We ran LDA on rhombohedral InSbSeTe$_{2}$ [No. 160] (under 8 GPa pressure) and found that its volume is 25 Å³ per atom.
We ran PBEsol on tetragonal LaAg$_{2}$GeSb [No. 129] and found that its volume is 22 Å³ per atom.
We ran PET-OMat-S (machine-learned potential) on Hg4STe3 [P-43m] and found that its volume is 34 Å³ per atom.
We ran PBEsol on orthorhombic cadmium metastannate and found that its volume is 12 Å³ per atom.
In the lab, unstrained TaS2 (Fmm2) shows a volume of 35.06 Å³/atom (diffraction). When TaS2 [R-3m] (-3% uniaxial strain along [11-20]) is calculated with r2SCAN+D3(BJ), the volume is 19 Å³ per atom.
When orthorhombic Hf$_{5}$ZrZn$_{2}$O$_{2}$ [No. 38] (under 4 GPa pressure) is calculated with PBEsol, the volume is 16 Å³ per atom.
When Pd2PSb2Cl [P21] is calculated with PBEsol, the volume is 20 Å³ per atom.
Experiment gives unstrained NbSn2 (Fddd) a volume of 22.19 Å³/atom (diffraction). We ran r2SCAN on orthorhombic NbSn$_{2}$ [No. 70] (-0.8% biaxial strain parallel to (001)) and found that its volume is 22 Å³ per atom.
We ran r2SCAN+rVV10 on C32H34N2O2Te2 [P-1] and found that its volume is 9 Å³ per atom.
When La2Ru3Pd4 [Fmmm] is calculated with r2SCAN, the volume is 18 Å³ per atom.
Experimentally, unstrained BiO2 (C2/c) has a volume of 13.98 Å³/atom (diffraction). When monoclinic bismuth dioxide [No. 15] (+2% biaxial strain parallel to (001)) is calculated with r2SCAN, the volume is 15 Å³ per atom.
Measurements on C29H23OP (Cc) at ambient pressure find a volume of 10.57 Å³/atom (273 K, diffraction). We ran PET-OMAD-S+D3(BJ) (machine-learned potential) on C29H23OP [Cc] (at 0.5 GPa) and found that its volume is 9 Å³ per atom.
Measurements on unstrained C8H10N2O6 (P1) find a volume of 9.63 Å³/atom (293 K, diffraction). When triclinic C$_{8}$H$_{10}$N$_{2}$O$_{6}$ [No. 1] (under uniaxial strain of -2.4% in the [100] direction) is calculated with r2SCAN+D3(BJ), the volume is 9 Å³ per atom.
When monoclinic TiWNiAl$_{5}$ [No. 3] (under uniaxial strain of -1.5% in the [010] direction) is calculated with BEEF-vdW, the volume is 15 Å³ per atom.
When hexagonal HfNi$_{6}$Ge$_{6}$ [No. 191] (-1.5% biaxial strain parallel to (0001)) is calculated with PBEsol, the volume is 13 Å³ per atom.
We ran LDA on trigonal Ge$_{3}$S$_{2}$Te$_{4}$ [No. 156] (under 1 GPa pressure) and found that its volume is 23 Å³ per atom.
We ran r2SCAN on rhombohedral LiNi$_{4}$Sb$_{2}$ [No. 166] and found that its volume is 16 Å³ per atom.
In experiments on unstrained Ni2B (I4/mcm), the volume is 8.82 Å³/atom (diffraction). We ran PET-OMAD-S (machine-learned potential) on tetragonal dinickel boride [No. 140] (under uniaxial strain of +0.5% in the [001] direction) and found that its volume is 9 Å³ per atom.
We ran PBEsol on tetragonal Sc$_{4}$RuNi [No. 97] (under 4 GPa pressure) and found that its volume is 18 Å³ per atom.
When tetragonal Pu$_{2}$SOF$_{2}$ [No. 115] (P$\bar{4}$m2-type order, 67% pairs of dissimilar atoms) is calculated with SevenNet-l3i5 (machine-learned potential), the volume is 17 Å³ per atom.
We ran PET-OMAD-S (machine-learned potential) on trigonal ZrTa$_{5}$C$_{4}$ [No. 156] and found that its volume is 13 Å³ per atom.
When rhombohedral Hg$_{2}$Zn$_{3}$Se$_{4}$Te [No. 160] is calculated with Stillinger-Weber (force field), the volume is 26 Å³ per atom.
We ran PBEsol on Cs2KNiF6 [Fm-3m] and found that its volume is 17 Å³ per atom.
We ran rVV10 on CS2 [P42/mnm] (at 3 GPa) and found that its volume is 21 Å³ per atom.
We ran r2SCAN+D3(BJ) on HgBrI [Cmc21] (at 4 GPa) and found that its volume is 29 Å³ per atom.
When tetragonal Ca$_{4}$GeTeSe$_{4}$ [No. 87] is calculated with PET-OMat-S (machine-learned potential), the volume is 27 Å³ per atom.
When tetragonal K$_{2}$SCl$_{4}$I$_{2}$ [No. 139] is calculated with PBEsol, the volume is 29 Å³ per atom.
We ran SevenNet-0 (machine-learned potential) on rhombohedral TiMo$_{3}$ [No. 166] (-1.5% biaxial strain parallel to (11$\bar{2}$0)) and found that its volume is 16 Å³ per atom.
We ran PBEsol on Sr2Ca2Bi2Se [I4/mmm] (at 4 GPa) and found that its volume is 32 Å³ per atom.
Experimentally, C2H2N6O4 (P21/c) at ambient pressure has a volume of 11.47 Å³/atom (293 K, diffraction). We ran r2SCAN+rVV10 on monoclinic C$_{2}$H$_{2}$N$_{6}$O$_{4}$ [No. 14] (under 4 GPa pressure) and found that its volume is 9 Å³ per atom.
When hexagonal InGaS$_{3}$ [No. 169] (under 1.5 GPa pressure) is calculated with PBEsol, the volume is 22 Å³ per atom.
We ran PBEsol on rhombohedral TiMoCN [No. 160] (under 6 GPa pressure) and found that its volume is 10 Å³ per atom.